Calculated properties

HfRuCoSi (space group F-43m) by MACE-MPA-0 (machine-learned potential) → Hill-averaged shear modulus GH 63.75 GPa, Young's modulus E in the Hill approximation 174.3 GPa, elastic stiffness c11 304.6 GPa, elastic stiffness c12 174.8 GPa, elastic stiffness c44 62.97 GPa, ν_VRH 0.367
DySc4 (space group I4/mmm) by MACE-MPA-0 (machine-learned potential) → Hill-averaged shear modulus GH 25.87 GPa, Young's modulus E in the Hill approximation 65.94 GPa, elastic stiffness c11 87.64 GPa, elastic stiffness c12 16.93 GPa, elastic stiffness c13 41.25 GPa, elastic stiffness c33 63.90 GPa
FeB (space group P-6m2) by r2SCAN → cell volume per atom 8.0 Å³ per atom; vs measured: FeB (Pnma): volume = 8.23 Å³/atom (300 K, diffraction)
tetragonal YOF (space group P4/nmm) by PBEsol → static relative permittivity 14.7
Cr2FeIr9 (space group P-3m1) by PBEsol (remark: doubtful: two programs disagree under PBEsol) → D(E) averaged from about 0.4 eV below to about 0.4 eV above EF 0.919 states/eV per atom
Mg3CdSSeTe2 (space group Cm), at 2 GPa by PET-MAD-S 1.6 (machine-learned potential) → cell volume per atom 28.1 Å³ per atom
MgAg2SnS4 (space group P-42m) by SOGGA → CBM effective mass 0.12 m0
TaRh2Ga (space group I4/mmm), with the lattice vectors of HfRh2Ga by r2SCAN → average nearest-neighbour interatomic distance 2.721 Å, average Ta-site bond length (12 nearest neighbors) 2.806 Å
fluorite-type CoSi2, biaxial ε∥ = -1%, (001) plane by r2SCAN → ρ 5.131 g cm⁻³, average nearest-neighbour interatomic distance 2.296 Å, shortest Co–neighbor distance in the first coordination shell 2.296 Å, longest Co–neighbour distance in the first coordination sphere 2.296 Å, perpendicular strain ε⊥ along the (001) normal 1.266 %; vs measured: unstrained CoSi2 (cubic, Fm-3m): density = 4.9 g/cm³ (298 K)
Ca3BBiO3 (space group P63/mmc), on the lattice of Ca3BSbO3 by r2SCAN → calculated energy gap 2.46 eV
MgZnHg4Se4Te2 (space group Cm), P = 4 GPa by r2SCAN (remark: without LO-TO splitting) → maximum zone-center phonon frequency (no LO-TO splitting) 305 cm-1
ordered Sn0.25Si0.75 (space group Cm), biaxial ε∥ = +1.5%, (001) plane by SevenNet-0 (machine-learned potential) → lowest zone-center optical phonon frequency (negative if imaginary) 71.89 cm-1